ScAlO3 in R32 | SevenNet-l3i5 (machine-learned potential) | C44: 90.53 GPa | Poisson's ratio (Voigt–Reuss–Hill average): 0.290 | vL (polycrystal): 9.162 km/s | polycrystalline transverse sound velocity: 4.984 km/s | elastic Debye temperature θD: 759.8 K [expt.: ScAlO3 (perovskite, Pnma): longitudinal speed of sound 10.08 km/s (isotropic aggregate value), transverse speed of sound 5.72 km/s (isotropic aggregate)]
hexagonal GaP, uniaxial [11-20] strain of +1.6% | CHGNet 0.3.0 (machine-learned potential) | ΔE vs. the undeformed cell: 0.816 meV per atom | uniaxial stress (+ tensile, − compressive): 0.854 GPa
InSe in Pnnm, No. 58, in the InS lattice | PBE | bulk modulus K: 35 GPa [expt.: unstrained InSe (phase not stated): bulk modulus 24 GPa]
Ti₂SiGe in Pmmm, No. 47 | LDA (remark: without LO-TO splitting) | highest phonon wavenumber at q = 0 (without LO–TO splitting): 376 cm^-1
BaSrSnZrO6 in Pmmm | r2SCAN (remark: doubtful) | directionally averaged hole effective mass (harmonic mean): 1.211 m_0
Pb₂SnTiO₆ in P4mm, No. 99 | PBE | elastic Debye temperature θD: 268.1 K
LaAs in F-43m, No. 216 | RPBE | computed min. direct gap: 1.584 eV
Ni₃Si in Pm-3m, No. 221, external pressure of 2.5 GPa | WC (remark: doubtful) | mean density of states in a window of roughly ±0.2 eV centred on EF: 0.447 states/eV per atom
ZrTiO4 in P-4m2, at 8 GPa | PBE | computed min. direct gap: 2.513 eV [expt.: ZrTiO4 (alloy, Pbcn) at ambient pressure: band gap 3.65 eV (diffuse reflectance at room temperature)]
α-PbO2-type GeO₂ | CHGNet 0.3.0 (machine-learned potential) | volume per atom: 10 Å³ per atom [expt.: GeO2 (P42/mnm): volume 9.26 Å³/atom (diffraction)]
CaSn in Cmcm, No. 63 | revTPSS | mean density of states in a window of roughly ±0.2 eV centred on EF: 0.491 states/eV per atom
BiO₂ in P4₂/mnm, No. 136, uniaxial [001] strain of +2.4% | r2SCAN | mean density of states in a window of roughly ±0.2 eV centred on EF: 0.349 states/eV per atom | ΔE vs. the undeformed cell: 4.572 meV per atom | uniaxial stress (+ tensile, − compressive): 4.194 GPa
W4S5Se3 in Pm | PBE+D3(BJ) | directionally averaged hole effective mass (harmonic mean): 0.719 m_0
BiSb in P63mc | PBEsol | ΔEf: 0.2 eV per atom
YZr2Ni3Al3 in Imm2 | PBE | mean density of states in a window of roughly ±0.4 eV centred on EF: 0.595 states/eV per atom
SiO₂ in P6₂22, No. 180, (10-10) biaxial strain, ε = +2% | SCAN (remark: doubtful) | directionally averaged hole effective mass (harmonic mean): 2.662 m_0
Mo4SeTe7 in Pm | rev-vdW-DF2 | directionally averaged hole effective mass (harmonic mean): 2.034 m_0
Mg2SSe in P-4m2 | MACE-MPA-0 (machine-learned potential) | GH: 18.40 GPa | aggregate Young's modulus Y (VRH): 49.43 GPa | C11: 82.80 GPa | C12: 28.44 GPa | C13: 45.43 GPa | C33: 68.20 GPa
TaCoAl2 in Fmmm | PBEsol | maximum first-shell Al–neighbour separation r_max: 2.755 Å
LaSi₆ in Cmcm, No. 63 | PET-OMat-S (machine-learned potential) (remark: without LO-TO splitting) | highest phonon wavenumber at q = 0 (without LO–TO splitting): 419 cm^-1
SnGe3Se2Te2 in Pm | HSE06@PBE | computed band gap Eg: 0.9 eV
Ru₃Ni in Immm, No. 71 | PBEsol | cell length a: 2.749 Å | lattice constant b: 4.244 Å | lattice parameter c: 8.785 Å | ρ_calc: 11.73 g/cm3 | average nearest-neighbour interatomic distance: 2.438 Å | shortest bond length from Ni to its first coordination sphere: 2.407 Å
NbAl12 in Im-3 | MACE-MPA-0 (machine-learned potential) | volume per atom: 17 Å³ per atom
BaYCuCoO₅ in P4mm, No. 99, uniaxially strained by +3% along [100], zero transverse strain | PBE | mean density of states in a window of roughly ±0.2 eV centred on EF: 0.779 states/eV per atom | largest single-site spin moment (m_max): 1.960 μ_B
MgGeO₃ ilmenite | LDA | cell length a: 4.919 Å | lattice parameter c: 13.61 Å | ρ_calc: 5.065 g/cm3 | average nearest-neighbour interatomic distance: 1.887 Å | shortest bond length from Ge to its first coordination sphere: 1.858 Å | maximum first-shell Ge–neighbour separation r_max: 1.944 Å [expt.: a = 4.937, c = 13.741 Å (298 K, X-ray powder diffraction), density 4.97 g/cm³ (ilmenite)]
NiAl₇ in P-6m2, No. 187 | BLYP | volume per atom: 17 Å³ per atom
Pb₂ZrSnO₆ in P4/mmm, No. 123, external pressure of 8 GPa | r2SCAN | cell length a: 4.075 Å | lattice parameter c: 8.085 Å | ρ_calc: 8.909 g/cm3 | average nearest-neighbour interatomic distance: 2.186 Å | shortest bond length from Pb to its first coordination sphere: 2.848 Å | maximum first-shell Pb–neighbour separation r_max: 2.892 Å
cubic perovskite YAlO₃, external pressure of 15 GPa | PBE (remark: without LO-TO splitting) | highest phonon wavenumber at q = 0 (without LO–TO splitting): 853 cm^-1
Hf₂Zr₃TaN₆ in P3m1, No. 156, (0001) biaxial strain, ε = -1.5% | r2SCAN | computed band gap Eg: 0.0 eV
AuFeHf2F11 in C2/m | PBE+U | ΔEf: -3.4 eV per atom
In₂Al₃As₄Sb in R3m, No. 160, uniaxially strained by +1.6% along [11-20], zero transverse strain | PBEsol | computed min. direct gap: 0.169 eV
CuRh2Se4 in Fd-3m, +1.6% biaxial strain in the (001) plane | r2SCAN | volume per atom: 20 Å³ per atom